PBE run on La₂CoNiS₆ (R-3) finished: magnetization M = 0.10 Bohr magnetons per atom
LDA run on Rb₂Cs₂PI (R-3m) finished: enthalpy of formation = -0.75 eV/atom
PET-OMat-S (machine-learned potential) run on Al₅PAsSb₃ (R3m) finished: volume per atom = 26.9 Å³ per atom
PBEsol run on CdYPd (P-62m) (remark: without LO-TO splitting) finished: top zone-centre optical mode = 177 cm-1
SevenNet-l3i5 (machine-learned potential) run on antiperovskite Ca₃SnO, strained +4.5% in shear between [001] and [110] (remark: without LO-TO splitting) finished: top zone-centre optical mode = 284 cm-1
MACE-MPA-0 (machine-learned potential) run on MgNb₂O₆ (magnesium niobate) (P4₂/mnm) finished: volume per atom = 11.9 Å³ per atom; vs lab value: MgNb2O6 (Pbcn): volume = 11.31 Å³/atom (diffraction)
PBE run on CrCdSTe (P3m1), +1% uniaxial strain along [1-100], other dimensions held finished: computed band gap E_g = 0.00 eV
r2SCAN run on BaSrZr₂O₆ (P4/mmm) finished: computed band gap E_g = 3.72 eV
PBEsol run on K2NiO2 (I4/mmm) finished: volume per atom = 19.4 Å³ per atom; vs lab value: volume = 20.06 Å³/atom (diffraction)
PBE+D3(BJ) run on Ti₂SSe₂Te (Cm) finished: volume per atom = 21.3 Å³ per atom
PBEsol run on CdCoO₂ (P-4m2), -1% uniaxial strain parallel to [110] finished: largest single-site spin moment (m_max) = 2.305 Bohr magnetons, ΔE vs. the undeformed cell = 0.111 meV per atom, σ (uniaxial, tension positive) = -0.229 GPa
MACE-MPA-0 (machine-learned potential) run on ZrNb₂TaN₄ (Cm) finished: lowest zone-center optical phonon frequency (negative if imaginary) = 97.58 cm-1